At the PBE level, rhombohedral ordered Sn$_{0.1}$Ge$_{0.7}$Si$_{0.2}$ (R3m) (+2% biaxial strain in (0001), no Poisson relaxation) (remark: doubtful) shows a density of states within about 0.2 eV of the Fermi energy of 0.044 states/eV per atom. At the PBE level, SnSiO4 (P21) shows an effective mass of electrons of 0.59 m0. According to PBEsol, IrPtSi4 (P4/mmm) (+4.5% shear strain between [100] and [001]) has a density of states within about 0.2 eV of the Fermi energy of 0.201 states/eV per atom. At the PBE+D3(BJ) level, monoclinic ordered Zr$_{0.5}$Ti$_{0.5}$SnS$_{4}$ (P2/m) (-0.8% isotropic strain within the (001) plane) shows a first-shell S bond distance (max.) of 2.621 angstrom and a strain along the (001) plane normal of 0.684 %. At the PBE level, C49 ZrSi$_{2}$ shows a cell volume per atom of 16.8 A^3/atom. In experiments on it, the volume is 16.71 Å³/atom (diffraction). At the LDA level, β-tin Ge shows a density of states within about 0.2 eV of the Fermi energy of 0.382 states/eV per atom and an average v$_{F}$ of 13.78 10⁵ m/s. According to PBEsol, cubic ordered RbTa$_{0.5}$Nb$_{0.5}$O$_{3}$ (Fm$\bar{3}$m) has a compression modulus of 194 GPa. According to GFN1-xTB (tight binding), CuPt-ordered GaAlAs2 (R3m) has a cell volume per atom of 22.8 A^3/atom. At the r²SCAN level, orthorhombic barium zirconium titanium oxide (Ba$_{3}$ZrTi$_{2}$O$_{9}$) (Amm2) (+2% biaxial strain in (001), no Poisson relaxation) shows an effective mass of electrons of 1.67 m0. At the PBE level, V4Ni4GaSi3 (P-43m) (on the lattice of V4Ni4SnSi3) shows a calculated band gap E$_{g}$ of 0.00 eV. According to HSE06, monoclinic As1 S6 Ta1 V2 (Cm) (remark: doubtful: the step to a band edge, which was taken from another method's bands, may not hold here) has a calculated band gap E$_{g}$ of 0.41 eV. At the PBEsol level, Ba2HfTiSe6 (P-3m1) (+1% uniaxial strain along [0001]) shows a cell volume per atom of 26.1 A^3/atom. At the TPSS level, cubic molybdenum germanide (MoGe) (P2$_{1}$3) (in the unit cell of RuGe) shows a density of states within about 0.2 eV of the Fermi energy of 0.691 states/eV per atom. At the PBE level, Ta2GaC MAX phase (P63/mmc) (-1% uniaxial strain along [0001]) shows a cell volume per atom of 14.3 A^3/atom. According to LDA, orthorhombic ordered Hf$_{0.5}$Ti$_{0.5}$TaO$_{4}$ (C222) (remark: doubtful) has a density of states within about 0.4 eV of the Fermi energy of 0.461 states/eV per atom and an electron spin polarization in an energy window around E$_{F}$ of 54.25 %. According to PBE, MnS (I-4m2) (-2% biaxial strain in the (001) plane) has an a-axis length of 3.839 angstrom, a c lattice constant of 5.531 angstrom, a volumetric mass density of 3.545 g/cc, a nearest-neighbor distance averaged over all atoms of 2.366 angstrom, a minimum first-shell coordination distance d$_{min}$ of S of 2.366 angstrom and a first-shell S bond distance (max.) of 2.366 angstrom. Experimentally, unstrained MnS (rock salt, Fm-3m) has a density of 4.0546 g/cm³ (298 K, X-ray density).